At the r²SCAN level, GaZn$_{2}$AgSe$_{4}$ in #121 shows a shear modulus of 24 GPa and an elastic modulus (E) of 63 GPa.
At the r²SCAN level, ThGeO4 in I41/a shows a bulk modulus B of 189 GPa. Measurements on it find a bulk modulus of 186 GPa (powder, synchrotron XRD in diamond-anvil cell).